Measurements on C6H10Br2HgN2S4 (P-1) at ambient pressure find a volume of 14.02 Å³/atom (293 K, diffraction). triclinic C6H10Br2HgN2S4 [P-1] (pressure: 6 GPa) was studied in PET-MAD-S 1.6+D3(BJ) (machine-learned potential), where its mean atomic volume equals 11.0 A^3/atom.

Within PBEsol, orthorhombic KFr3BrCl3 [Amm2] is found to have a mean atomic volume of 41.7 A^3/atom.

In experiments on unstrained Sr2MnWO6 (P21/c), the volume is 12.92 Å³/atom (diffraction). Within CHGNet 0.3.0 (machine-learned potential), monoclinic strontium manganese tungsten oxide (Sr2MnWO6) [P21/c] ((100) biaxial strain, ε = +0.8%) (remark: not the ground state) is found to have a mean atomic volume of 13.6 A^3/atom.

HfNiSi3 [Cmmm] was studied in r²SCAN+rVV10, where its mean atomic volume equals 14.6 A^3/atom.

tetragonal Cu-Au-Sn compound CuAuSn [I4/mmm] (uniaxially strained by +2.4% along [100]) was studied in HSE06, where its mean atomic volume equals 18.4 A^3/atom.

LaAgW2O8 [I-4] (+0.5% uniaxial strain along [110]) was studied in r2SCAN, where its mean atomic volume equals 14.1 A^3/atom.

monoclinic ordered SnCdSe1.5Te0.5 [C2/m] (pressure: 1.5 GPa) was studied in PET-OMat-S+D3(BJ) (machine-learned potential), where its mean atomic volume equals 25.1 A^3/atom.

HfWTi2Si4 [Pmm2] (at 3 GPa) was studied in vdW-DF3-opt2, where its mean atomic volume equals 15.2 A^3/atom.

Within PET-OMat-S (machine-learned potential), Co2Ti3Al3 [P4/mmm] is found to have a mean atomic volume of 14.3 A^3/atom.

As measured, unstrained CuZn (Pm-3m) has a volume of 12.77 Å³/atom (diffraction). Within PBEsol, beta-brass (CuZn) [Pm-3m] (-1.5% biaxial strain in the (111) plane) is found to have a mean atomic volume of 12.1 A^3/atom.

SmTi2AlN [P4/mmm] was studied in SevenNet-0 (machine-learned potential), where its mean atomic volume equals 17.4 A^3/atom.

Within PET-OMat-S+D3(BJ) (machine-learned potential), tetragonal SNF [P-421c] (pressure: 2 GPa) is found to have a mean atomic volume of 13.2 A^3/atom.

Experiment gives C10H9NO2 (P21) at ambient pressure a volume of 9.85 Å³/atom (294 K, diffraction). C10H9NO2 [P21] (at 4 GPa) was studied in BEEF-vdW, where its mean atomic volume equals 8.5 A^3/atom.

Within PBEsol, Mg2In3 [R-3m] (-4.5% biaxial strain in the (11-20) plane) is found to have a mean atomic volume of 22.7 A^3/atom.

ScTiNb2Si2 [Ima2] was studied in PBEsol, where its mean atomic volume equals 17.0 A^3/atom.

Within r²SCAN+D3(BJ), monoclinic hafnium titanium selenide (HfTi2Se6) [C2/m] is found to have a mean atomic volume of 23.6 A^3/atom.

Within PBEsol, trigonal Sn3As2Se6 [P-3] is found to have a mean atomic volume of 27.3 A^3/atom.

Within LDA, hexagonal RbAs4N3O6 [P6/mmm] is found to have a mean atomic volume of 15.8 A^3/atom.

Within OFR2, orthorhombic ordered MoAs0.5P0.5 [Pmm2] is found to have a mean atomic volume of 15.2 A^3/atom.

hexagonal Mn-Ga-Al compound MnGa2Al6 [P-62m] (uniaxially strained by +1% along [0001]) was studied in r²SCAN+rVV10, where its mean atomic volume equals 15.4 A^3/atom.

Within PET-OMat-S+D3(BJ) (machine-learned potential), monoclinic C8H2Cl4O4 [C2/m] (pressure: 3 GPa) is found to have a mean atomic volume of 12.3 A^3/atom.

When C14H10Cl4FeO2S7 (P-1) is measured, the volume is 14.71 Å³/atom (296 K, diffraction). C14H10Cl4FeO2S7 [P-1] was studied in r²SCAN+D3(BJ), where its mean atomic volume equals 14.2 A^3/atom.

Measurements on C14H10Br4FeS9 (P-1) at ambient pressure find a volume of 16.32 Å³/atom (296 K, diffraction). Within BEEF-vdW, C14H10Br4FeS9 [P-1] (at 4 GPa) (remark: doubtful: the cell isn't fully relaxed) is found to have a mean atomic volume of 14.0 A^3/atom.

cubic magnesium vanadium sulfide (MgV2S4) [Fd-3m] was studied in PBEsol, where its mean atomic volume equals 18.5 A^3/atom.